[hybrid DFT (HSE06)] NaSbTe2 (R-3m): theoretical least direct gap = 1.47 eV; vs measured: NaSbTe2 (alloy, Fm-3m): band gap = 0.47 eV
[hybrid DFT (HSE06)] InGa2AlO6 (C2/c): theoretical least direct gap = 3.88 eV
[r2SCANh] double perovskite Ca2NiO6Os: theoretical least direct gap = 0.74 eV, density = 6.28 g/cm³, energy above competing phases = -30 meV/atom; vs measured: band gap = 0.33 eV (polycrystal, transport gap from activated four-probe dc conductivity)
[hybrid DFT (HSE06)] Rb3BAs2 (C2/c): theoretical least direct gap = 2.36 eV, density = 3.27 g/cm³, energy above competing phases = -29 meV/atom; vs measured: density = 3.334 g/cm³ (monoclinic, single crystal, X-ray density)
[hybrid DFT (HSE06)] As2Au3Cs2Rb (R-3m): theoretical least direct gap = 2.01 eV, theoretical band gap with spin-orbit coupling = 1.74 eV
[hybrid DFT (HSE06)] BeO3Zn2 (Imm2): theoretical least direct gap = 3.57 eV, density = 5.22 g/cm³, energy above competing phases = 76 meV/atom
[hybrid DFT (HSE06)] Sr2YTaO6 (I4/m): theoretical least direct gap = 5.51 eV; vs measured: Sr2YTaO6 (P21/c): optical gap = 4.7 eV (at room temperature, from the onset of optical absorption)
[hybrid DFT (HSE06)] Li2Ca2P6O18·8H2O (P-1): theoretical least direct gap = 7.49 eV
[hybrid DFT (HSE06)] MgO4Zn3 (Pm-3m): theoretical least direct gap = 4.29 eV; vs measured: Mg0.25Zn0.75O (alloy, wurtzite, P63mc): band gap = 3.8 eV (film, 300 K, optical absorption)
[hybrid DFT (HSE06)] chalcopyrite CuInS2 (I-42d): theoretical least direct gap = 1.20 eV; vs measured: band gap = 1.53 eV (chalcopyrite)
[hybrid DFT (HSE06)] CuGaTeS (Cc): theoretical least direct gap = 1.65 eV, theoretical band gap with spin-orbit coupling = 1.57 eV, density = 5.30 g/cm³, energy above competing phases = 39 meV/atom
[HSE06+D3] Bi2Ge2Se5 (P-3m1): theoretical least direct gap = 0.56 eV, theoretical band gap with spin-orbit coupling = 0.12 eV, density = 7.19 g/cm³, energy above competing phases = 31 meV/atom
[hybrid DFT (HSE06)] cheremnykhite (O14Pb3TeV2Zn3): theoretical least direct gap = 4.78 eV
[DFT (r2SCAN)] 6H-A Ba3NiO9Sb2: theoretical least direct gap = 2.66 eV
[hybrid DFT (HSE06)] BaO5Sr4 (R-3m): theoretical least direct gap = 4.23 eV
[hybrid DFT (HSE06)] Bi2O2(SO3) (P1): theoretical least direct gap = 3.92 eV
[DFT (r2SCAN)] thortveitite-type scandium pyrogermanate (C2/m): theoretical least direct gap = 5.17 eV
[hybrid DFT (HSE06)] AlBeH5 (P21): theoretical least direct gap = 4.78 eV
[hybrid DFT (HSE06)] erbium oxysulfide (Er2O2S) (P-3m1) (remark: 4f levels left out): theoretical least direct gap = 4.27 eV
[hybrid DFT (HSE06)] rubidium ditungstate (Rb2W2O7) (P21/c): theoretical least direct gap = 4.50 eV, theoretical band gap with spin-orbit coupling = 3.90 eV
[hybrid DFT (HSE06)] H8K2Mg3 (C2/m): theoretical least direct gap = 4.75 eV
[hybrid DFT (HSE06)] CdSe4Zn3 (P-43m): theoretical least direct gap = 2.04 eV, theoretical band gap with spin-orbit coupling = 1.90 eV, density = 5.28 g/cm³, energy above competing phases = 13 meV/atom; vs measured: CdSe4Zn3 (alloy, F-43m): band gap = 2.46 eV (film, 15 K, photoluminescence)
[hybrid DFT (HSE06)] CsBa2Al2F11 (I4/mmm): theoretical least direct gap = 9.60 eV, theoretical band gap with spin-orbit coupling = 9.45 eV
[r2SCAN+rVV10] chalcopyrite copper indium telluride: theoretical least direct gap = 0.46 eV; vs measured: band gap = 0.95 eV
[HSEsol] GeO5Pb3 (P21): theoretical least direct gap = 3.40 eV, density = 8.51 g/cm³
[hybrid DFT (HSE06)] Sc2Se2Te (C2/m): theoretical least direct gap = 1.30 eV
[hybrid DFT (HSE06)] sodium permanganate (NaMnO4) (P21/c): theoretical least direct gap = 3.12 eV
[hybrid DFT (HSE06)] InSbTeZn (R3m): theoretical least direct gap = 1.03 eV, theoretical band gap with spin-orbit coupling = 0.76 eV
[hybrid DFT (HSE06)] magnesium germanium nitride (MgGeN2) (I-42d): theoretical least direct gap = 3.96 eV; vs measured: MgGeN2 (Pna21): band gap = 4.28 eV (film, optical transmittance)
[hybrid DFT (HSE06)] O12Pr5Ru2 (C2/m) (remark: 4f levels left out): theoretical least direct gap = 1.99 eV, theoretical band gap with spin-orbit coupling = 1.97 eV
[hybrid DFT (HSE06)] Hf2(CN2)N2 (P-3m1): theoretical least direct gap = 3.87 eV, theoretical band gap with spin-orbit coupling = 3.54 eV
[hybrid DFT (HSE06)] HfS4Sr2 (Pbam): theoretical least direct gap = 2.39 eV